{"formula": "vanadium(IV) telluride", "sg": "P-3m1, trigonal", "case": "at the lattice parameters of SnTe2", "xc": "PBEsol+DMFT", "largest lasting moment of a d shell in the paramagnet [μB]": 2.390, "largest instantaneous moment of a d shell [μB]": 2.733}
{"formula": "Cd3PBrI2", "sg": "Pm, monoclinic", "case": "ε_[010] = +1.5%, uniaxial", "xc": "CHGNet 0.3.0 (machine-learned potential)", "energy relative to the unstrained cell [meV/atom]": 0.351, "uniaxial stress, positive in tension [GPa]": 0.166}
{"formula": "Ti2PtS4Se2", "sg": "C2/m, monoclinic", "xc": "r2SCAN+D3(BJ)", "formation energy [eV per atom]": -1.13}
{"formula": "infinite-layer CaCuO2", "xc": "RPA@r2SCAN", "formation energy [eV per atom]": -1.95}
{"formula": "Ti4CN3", "sg": "Cmmm, orthorhombic", "xc": "r2SCAN+SOC", "computed band gap [eV]": 0.00}
{"formula": "CaHfN2", "sg": "I-42d, tetragonal", "xc": "mTASK", "computed band gap [eV]": 4.34}
{"formula": "NbW2S4Te2", "sg": "Cm", "case": "at 3 GPa", "xc": "r2SCAN+rVV10", "density of states within about 0.2 eV of the Fermi level [states/eV per atom]": 0.375}
{"formula": "HfCrSi2C4", "sg": "P3m1", "xc": "r2SCAN+rVV10", "remark": "doubtful: the gap is so narrow that the bands may be inverted", "mean electron effective mass [electron masses]": 0.16}
{"formula": "CdHg2Se3", "sg": "Cmc2_1, orthorhombic", "xc": "MACE-MPA-0+D3(BJ) (machine-learned potential)", "volume [Å³ per atom]": 29.5}
{"formula": "germanium(IV) chloride", "sg": "C2/c, monoclinic", "case": "external pressure of 3 GPa", "xc": "B3PW91", "computed band gap [eV]": 5.77}
{"formula": "TiCu4ZnAl2", "sg": "P4/mmm, tetragonal", "xc": "DFT (LDA)", "formation energy [eV per atom]": -0.23}
{"formula": "Ag2Au2SnPbO4", "sg": "C2, monoclinic", "case": "biaxial ε_∥ = -1%, (001) plane", "xc": "DFT (PBEsol)", "remark": "without LO-TO splitting", "highest zone-center phonon frequency [cm⁻¹]": 536}
{"formula": "ScRhNiGa", "sg": "F-43m", "xc": "mBEEF", "volume [Å³ per atom]": 14.3}
{"formula": "GdSnO", "sg": "C2/m, monoclinic", "xc": "SevenNet-l3i5 (machine-learned potential)", "bulk modulus [GPa]": 73}
{"formula": "In3B4P4As3", "sg": "R3m, rhombohedral", "xc": "DFT (r2SCAN)", "formation energy [eV per atom]": -0.10}
{"formula": "Tl2CaF4", "sg": "I4/mmm, tetragonal", "xc": "EV93", "computed smallest direct gap [eV]": 4.414}
{"formula": "BaSiN2", "sg": "I-42d, tetragonal", "xc": "SOGGA", "volume [Å³ per atom]": 14.1, "experiment": "BaSiN2 (Cmce): volume 15.09 Å³/atom (150 K, diffraction)"}
{"formula": "ZrTiAg", "sg": "I4mm", "case": "-1% uniaxial strain along [100]", "xc": "DFT (r2SCAN)", "density of states within about 0.2 eV of the Fermi level [states/eV per atom]": 0.639, "mean Fermi velocity [10⁵ m/s]": 3.425, "energy relative to the unstrained cell [meV/atom]": 0.676, "uniaxial stress, positive in tension [GPa]": -1.106}
{"formula": "ordered PbSe0.5Te0.5", "sg": "P4/nmm, tetragonal", "case": "biaxial ε_∥ = +2.4%, (001) plane", "xc": "HISS", "remark": "without LO-TO splitting", "highest zone-center phonon frequency [cm⁻¹]": 132}
{"formula": "Ta4Mo3", "sg": "I4/mmm, tetragonal", "xc": "DFT (PBEsol)", "bulk modulus [GPa]": 239}
{"formula": "B1 caesium bromide", "xc": "DFT (PBEsol)", "bulk modulus [GPa]": 13, "experiment": "CsBr (cesium chloride, Pm-3m): bulk modulus 15.93 GPa (single crystal, from stiffness constants)"}
{"formula": "TiMoPtAl5", "sg": "Pmm2, orthorhombic", "xc": "AM05", "density of states within about 0.2 eV of the Fermi level [states/eV per atom]": 0.570}
{"formula": "TiCuPtAl", "sg": "F-43m, cubic", "xc": "DFT (LDA)", "remark": "doubtful: it includes the strain energy of another functional's geometry", "formation energy [eV per atom]": -0.72}
{"formula": "Ag2ZnPbS4", "sg": "I-4, tetragonal", "xc": "DFT (PBEsol)", "elastic constant C44 [GPa]": 23.30, "Poisson's ratio (Hill average)": 0.378, "longitudinal speed of sound in a polycrystal [km/s]": 3.912, "transverse speed of sound in a polycrystal [km/s]": 1.731, "elastic Debye temperature [K]": 204.6}